Simulation summary

Formula	Symmetry	Case	Theory	Remark	Volume [A^3/atom]	experiment
AgTi₂	I4/mmm	-	AM05	-	16.6	-
SiC	I2₁2₁2₁	-0.5% biaxial strain in the (001) plane	PET-OMAD-S (machine-learned potential)	-	10.8	unstrained SiC (R3m): volume = 10.33 Å³/atom (diffraction)
GaRhRuTa	F4̄3m	-	DFT-r2SCAN	-	14.7	-
Au3Cu2Ag	C2/m	-	DFT-PBEsol	-	15.1	-
In₄GaAs₃N₂	Imm2	-	Hartree-Fock	-	21.7	-
Ga₂NiRh₃	P3̄m1	-	DFT-PBEsol	-	13.0	-
PbAsO₂I	Cmcm	-	vdW-DF3-opt1	-	20.5	-
rhombohedral Sb₂Te₃	-	+0.8% uniaxial strain along [1-100]	rVV10	-	34.2	unstrained Sb2Te3 (R-3m): volume = 31.97 Å³/atom (302 K, diffraction)
Ta₄Sr₂Pb₃Ba₃O₁₈	P6̄	-	r²SCAN+rVV10	-	16.1	-
ZnCdTe₂	P3m1	-	r²SCAN+rVV10	-	33.6	-
MnP-type VS	-	-	DFT-HSE06	-	13.3	volume = 14.11 Å³/atom (diffraction)
Ga₂Al₂As₃Sb	Amm2	-	GFN1-xTB (tight binding)	-	23.9	-
SbGa3P3As	R3m	-	DFT-r2SCAN	-	23.1	-
IrRh₂Mg₃	Cmmm	-	AM05	-	14.7	-
Mo3RuN4	P-3m1	-	DFT (LDA)	-	9.6	-
Sc₂AsTe	R3̄m	-	PET-MAD-S 1.6 (machine-learned potential)	-	22.9	-
SnZn₂O₄	I4̄2d	-	SOGGA11	-	14.1	-
TlNa₂KBrCl₃	Pm	-	DFT-PBEsol	-	27.4	-
ε-FeSi-type NiSi	-	-	DFT-r2SCAN	-	11.1	NiSi (Pnma): volume = 12.15 Å³/atom (diffraction)
CdZnAg₂Au₄	I4/mmm	+3% uniaxial strain along [110]	HSE03	-	17.7	-
B4As3N	P-43m	-	vdW-DF3-opt2	-	11.6	-
Al₃NiCoRu	P4mm	-2% biaxial strain in the (001) plane	DFT (LDA)	-	11.6	-
Al4P3As	P-4m2	-1% biaxial strain in the (001) plane	DFT-HSE06	-	20.8	-
CuAl2-type FeGe₂	-	-	DFT-HSE06	doubtful	15.0	-